According to r²SCAN+rVV10+SOC, the point defect Cd_Si in Mn5Si3-type Y₅Si₃ (with 16.7% cadmium) has an electronic density of states near the Fermi level (within about 0.4 eV) of 0.695 states/eV per atom.
At the optB88-vdW level, Ta₃Nb₃PdPt [R3] (remark: doubtful: it includes the strain energy of another functional's geometry) shows an E_mix (ref. Ta₃Nb₃Pt₂ and Ta₃Nb₃Pd₂, both R32) of -2.368 meV atom⁻¹.
At the rev-vdW-DF2 level, the point defect V_Mo× (next to 3 S and 3 Se) in Mo₂SSe₂Te [P3m1] (supercell of 24 atoms) (remark: doubtful) shows a total spin magnetic moment of the cell of 0.374 μB and a largest local spin magnetic moment μ_spin of 0.033 μB.
At the r²SCAN level, Rh substituting for Ir (next to 6 Gd and 3 In) in GdIrIn [P31m] (1 in 9) shows a substitutional energy of -0.1 eV.
At the GGA-PBEsol level, a neutral Si vacancy in Sc4SiTe3 [P2/c] (32-atom cell) shows an electronic density of states near the Fermi level (within about 0.4 eV) of 0.566 states/eV per atom.
At the HSE level, C substituting for O (next to 1 In and 2 Ta) in wolframite InTaO4 [P2/c] (1 in 16) shows a substitutional energy of 8.4 eV.
According to mBEEF, the point defect Ru_Co× in RuCoGaSi [F-43m] (32 atoms per supercell, pure elements as reference) (remark: doubtful: it includes the strain energy of another functional's geometry) has a formation energy of -1.0 eV.
According to vdW-DF-cx, Se substituting for W in wolframite-type MgWO4 [P2/c] (1 in 8) (remark: doubtful: it includes the strain energy of another functional's geometry) has a substitutional energy of 9.2 eV.
According to SevenNet-l3i5 (machine-learned potential), Fe₂Co₄PdPt₅ [Cm] has a highest zone-center phonon frequency of the computed cell of 359.0 1/cm.
At the BEEF-vdW level, the point defect V_B× in BaLaPt₈B₂ [P6/mmm] (supercell of 36 atoms) shows an electronic density of states near the Fermi level (within about 0.4 eV) of 0.519 states/eV per atom.
At the HSEsol level, the point defect Pb_Mo in A15 Mo₃Al (substitution level 1/24) shows an electronic density of states near the Fermi level (within about 0.4 eV) of 0.397 states/eV per atom.
According to rVV10, VB₂F₈ [C2/m] has a Voigt–Reuss–Hill shear modulus of 8.41 GPa, a Young's modulus (Voigt–Reuss–Hill average) of 21.79 GPa, a largest local spin magnetic moment μ_spin of 2.416 μB and a Hill-averaged Poisson ratio of 0.296.
According to r²SCAN, a neutral Si-on-Sn antisite in BaPdSnSi2 [I4mm] (25-atom cell, from the pure elements) has a formation energy of 0.0 eV.
At the r²SCAN+rVV10 level, Ge₂Bi₂Se₅ [P-3m1] shows a harmonic mean of the directional hole effective masses of 0.236 m_0.
According to GGA-PBEsol, MgY₂Rh₃ [P-3m1] has an incompressibility of 121 GPa.
According to HSE, the (110) surface plane of Rh₃Co₇ [Amm2] (thickness t = 7.8 Å) has an electronic density of states near the Fermi level (within about 0.2 eV) of 0.272 states/eV per atom, an electron spin polarization in an energy window around EF of -4.90 % and a largest local spin magnetic moment μ_spin of 2.317 μB.
At the GGA-PBEsol level, the point defect V_Pt× in K₂PtTe₂ [C2/m] (35 atoms per supercell, pure elements as reference) shows a formation energy of 1.9 eV.
At the HSE level, a film with its surfaces parallel to the (100) planes of W₃Al₈ (thickness ≈ 13 Å, indexed as {320} in the underlying tetragonal cell) shows an electronic density of states near the Fermi level (within about 0.2 eV) of 0.351 states/eV per atom.
At the MEAM (force field) level, the (010) surface plane of MoPd₅ [Cmmm] (thickness t = 11.6 Å) shows an E_surf of 1.6 J/m².
According to r²SCAN, MnCo₂Ni₁₂ [C2/m] has an average volume per atom of 11 Å^3/atom.
At the HSE03 level, the (10-10) surface plane of Y₃Sb₂S [P-3m1] (thickness t = 10.8 Å) shows an electronic density of states near the Fermi level (within about 0.2 eV) of 0.548 states/eV per atom.
According to HSE, the point defect Pd_Si in orthorhombic platinum silicide (substitution level 1/16) has an electronic density of states near the Fermi level (within about 0.4 eV) of 0.175 states/eV per atom.
At the r²SCAN level, the point defect Ge_Sn× (site 1 of 2) in ordered Sn₀.₇₅Ge₀.₂₅O₂ [Immm] (supercell of 24 atoms) shows a mean radial shift ⟨Δr⟩ of the defect's first neighbours (negative if inward) of -0.098 angstrom and a maximum displacement of a host atom from its unrelaxed position of 0.110 angstrom.
According to LDA, TaNi₂Au [Fmmm] has an electronic density of states near the Fermi level (within about 0.4 eV) of 0.804 states/eV per atom.
At the GGA-PBEsol level, the (10-11) surface of MgNi2In4 [R-3m] (11.1 Å film) shows an E_surf of 0.9 J/m².
At the GGA-PBEsol level, Mg₂RhAu [Fm-3m] shows a heat of formation of -0.5 eV/atom.
At the r²SCAN level, the point defect V_Ti× (6-fold site) in Ti₃PtC₂ [P6₃/mmc] (48 atoms per supercell, pure elements as reference) shows a formation energy of 7.3 eV.
According to HSE, MgBi₂O₆ [P4₂/mnm] has a calculated smallest direct gap of 1.213 eV. In the lab, MgBi2O6 (P42/mnm) shows a band gap of 1.8 eV (powder, optical band gap).
According to PBEsol+SOC, a two-dimensional crystal of OsO₂Cl₂ [I4/mmm] (1 layer thick) (remark: doubtful) has a vacuum work function of 6.9 eV.
According to r²SCAN, the point defect Co_Pd in Ti₆PdIn [Pm-3] (substitution level 1/4) has a unit cell dimension a of 5.117 angstrom, an average bond length at the dopant site (12 nearest neighbors) of 2.782 angstrom and a per-atom volume change ΔV/V0 of -0.981 %.
According to r²SCAN, the point defect Ta_Zr in ScZrBi [I4/mmm] (substitution level 1/10) has a substitutional energy of 0.9 eV.
According to HSE, the point defect Pt_Zn (site 1 of 3) in 6H-zinc sulfide (with 16.7% platinum) (remark: doubtful: the run may have ended in a false, metastable or unconverged electronic or spin state) has a calculated E_gap (HOMO-LUMO) of 0.000 eV.